We ran DFT (PBEsol) on V7Cr6 (R-3m, #166) (+3% biaxial strain in the (0001) plane) (remark: doubtful: the average over energy may be far from the value at the Fermi level itself, and can even change the other way) and found that its density of states within about 0.4 eV of the Fermi level is 1.046 states/eV per atom.
When Ti2Nb2CrN5 (R-3m, #166) (R-3m order with 43% unlike pairs) is calculated with DFT (r2SCAN), the density of states within about 0.4 eV of the Fermi level is 0.362 states/eV per atom, the spin polarisation near the Fermi level is -5.36 % and the largest spin moment on one atom is 2.521 μB.
We ran r²SCAN+SOC on CoNiAgSb4 (C2/m, #12) and found that its density of states within about 0.4 eV of the Fermi level is 0.511 states/eV per atom.
We ran DFT-LDA on MnGa2BiO8 (Cmmm, #65) (on the lattice of MnGa2SbO8) and found that its density of states within about 0.4 eV of the Fermi level is 0.270 states/eV per atom, its spin polarisation near the Fermi level is 55.07 % and its largest spin moment on one atom is 1.788 μB.
When Ta7Co6 μ phase (at 1.5 GPa) is calculated with TM, the density of states within about 0.4 eV of the Fermi level is 1.014 states/eV per atom.
When FeCoNi6B4 (Amm2, #38) (at 8 GPa) is calculated with DFT (PBEsol), the density of states within about 0.4 eV of the Fermi level is 0.755 states/eV per atom, the spin polarisation near the Fermi level is -14.52 % and the largest spin moment on one atom is 1.515 μB.
When PtMn (P4/mmm) (+2% biaxial strain in the (100) plane) is calculated with MS-PBEl (remark: doubtful: the run may have ended in a false, metastable or unconverged electronic or spin state), the density of states within about 0.4 eV of the Fermi level is 0.430 states/eV per atom.
We ran HSE06+D3(BJ) on ZrTiTe6 (P-1, #2) and found that its density of states within about 0.4 eV of the Fermi level is 0.236 states/eV per atom.
We ran DFT (PBEsol) on Zr3Hf2TiGe2P (Amm2, #38) (Amm2 order with 33% unlike pairs) and found that its density of states within about 0.4 eV of the Fermi level is 0.460 states/eV per atom and its energy relative to the Amm2 order with 67% unlike pairs is 4.082 meV/atom.
When TaMoN2 (Pmm2) (Pmm2 order with 50% unlike pairs) is calculated with DFT (r2SCAN), the density of states within about 0.4 eV of the Fermi level is 0.381 states/eV per atom and the energy relative to the Pmm2 order with 17% unlike pairs is -12.52 meV/atom.
We ran DFT (r2SCAN) on Sn2GePb5 (Imm2, #44) and found that its density of states within about 0.4 eV of the Fermi level is 0.213 states/eV per atom.
We ran DFT (PBEsol) on TlInSn2Bi2 (Pc, #7) (remark: doubtful) and found that its density of states within about 0.4 eV of the Fermi level is 0.483 states/eV per atom.
We ran DFT (r2SCAN) on Fe3Ir2PdNi6 (Pmm2, #25) (+2.4% biaxial strain in the (001) plane, other dimensions held) and found that its density of states within about 0.4 eV of the Fermi level is 0.701 states/eV per atom, its spin polarisation near the Fermi level is -31.78 % and its largest spin moment on one atom is 3.270 μB.
We ran hybrid DFT (HSE06) on Hf6NO (P-3, #147) (+2% biaxial strain in the (0001) plane, other dimensions held) and found that its density of states within about 0.4 eV of the Fermi level is 0.368 states/eV per atom.
We ran DFT (PBEsol) on VNiGe (Pnma, #62) and found that its density of states within about 0.4 eV of the Fermi level is 0.900 states/eV per atom.
When Mg3ZnHf4Co6 (Pm) is calculated with DFT (PBEsol), the density of states within about 0.4 eV of the Fermi level is 0.798 states/eV per atom.
Experimentally, Fe2AlB2 (orthorhombic Fe2AlB2 type, Cmmm) has an ordered moment of 1.4 μB (for Fe, neutron powder diffraction). We ran DFT (r2SCAN) on Fe2AlB2 MAB phase (spins parallel) and found that its density of states within about 0.4 eV of the Fermi level is 0.199 states/eV per atom, its spin polarisation near the Fermi level is 25.39 % and its largest spin moment on one atom is 1.605 μB.
When CrMoPt2Ni12 (Cmmm) is calculated with optB88-vdW, the density of states within about 0.4 eV of the Fermi level is 1.393 states/eV per atom, the spin polarisation near the Fermi level is 14.07 % and the largest spin moment on one atom is 1.635 μB.
We ran DFT (PBEsol) on FeSe (R-3m, #166) and found that its density of states within about 0.4 eV of the Fermi level is 0.784 states/eV per atom, its highest zone-centre vibration of the computed cell is 217.5 cm⁻¹ and its largest spin moment on one atom is 2.749 μB.
In experiments on unstrained VAu4 (I4/m), the ordered moment is 1 μB (for V, pulsed-field magnetization). When VAu4 (C2/m, #12) (+1% biaxial strain in the (100) plane) is calculated with DFT (r2SCAN), the density of states within about 0.4 eV of the Fermi level is 0.451 states/eV per atom, the largest spin moment on one atom is 2.457 μB, the energy relative to the unstrained cell is 1.548 meV/atom and the mean in-plane stress, positive in tension is 1.416 GPa.
When BaCa3Rh6Cu2 (R3m) (-3.6% uniaxial strain along [0001], other dimensions held) is calculated with DFT (r2SCAN), the density of states within about 0.4 eV of the Fermi level is 0.823 states/eV per atom and the uniaxial stress, positive in tension is -6.740 GPa.
We ran hybrid DFT (HSE06) on Y3Co7Cu2 (R-3m, #166) and found that its density of states within about 0.4 eV of the Fermi level is 0.431 states/eV per atom, its spin polarisation near the Fermi level is -4.89 % and its largest spin moment on one atom is 1.992 μB.
We ran DFT (PBEsol) on W2Pd2AgAu (Imma, #74) and found that its density of states within about 0.4 eV of the Fermi level is 0.457 states/eV per atom.
When Nb11Ta (Cmmm) (at 9 GPa) is calculated with r²SCAN+D3(BJ)-ATM, the density of states within about 0.4 eV of the Fermi level is 1.294 states/eV per atom.
We ran hybrid DFT (HSE06) on Sc6Ru3Pd2 (Immm) and found that its density of states within about 0.4 eV of the Fermi level is 0.406 states/eV per atom, its shear modulus (Hill average) is 44.50 GPa, its Young's modulus (Hill average) is 119.1 GPa, its Poisson's ratio (Hill average) is 0.339, its longitudinal speed of sound in a polycrystal is 5.259 km/s and its transverse speed of sound in a polycrystal is 2.598 km/s.
We ran DFT (PBEsol) on V3W4 (R-3, #148) and found that its density of states within about 0.4 eV of the Fermi level is 0.737 states/eV per atom.
When Mo4Rh8Co3Ni (Cm, #8) is calculated with DFT (PBEsol), the density of states within about 0.4 eV of the Fermi level is 0.839 states/eV per atom, the spin polarisation near the Fermi level is -2.66 % and the largest spin moment on one atom is 0.741 μB.
When Zr3HfSb2As2 (P-6m2, #187) is calculated with hybrid DFT (HSE06), the density of states within about 0.4 eV of the Fermi level is 0.242 states/eV per atom.
We ran DFT (PBEsol) on Zr2Fe8SiGe3 (Amm2, #38) (spins alternating (100) planes) and found that its density of states within about 0.4 eV of the Fermi level is 0.989 states/eV per atom, its spin polarisation near the Fermi level is 1.55 %, its largest spin moment on one atom is 1.241 μB and its energy relative to the ferromagnetic start is 11.05 meV per Fe atom.
We ran MS1 on Pt6Te5S (R32, #155) (on the lattice of Pd6Te5S) and found that its density of states within about 0.4 eV of the Fermi level is 0.523 states/eV per atom.
We ran OFR2 on Zr4Co3NiSi4 (Pm, #6) (+2.25% shear strain between [010] and [001]) and found that its density of states within about 0.4 eV of the Fermi level is 0.686 states/eV per atom.
We ran DFT (r2SCAN) on Hf2ZrNi4Ge2Si2 (Immm) and found that its density of states within about 0.4 eV of the Fermi level is 0.346 states/eV per atom, its shear modulus (Hill average) is 113.4 GPa, its Young's modulus (Hill average) is 280.6 GPa, its Poisson's ratio (Hill average) is 0.237, its longitudinal speed of sound in a polycrystal is 5.941 km/s and its transverse speed of sound in a polycrystal is 3.487 km/s.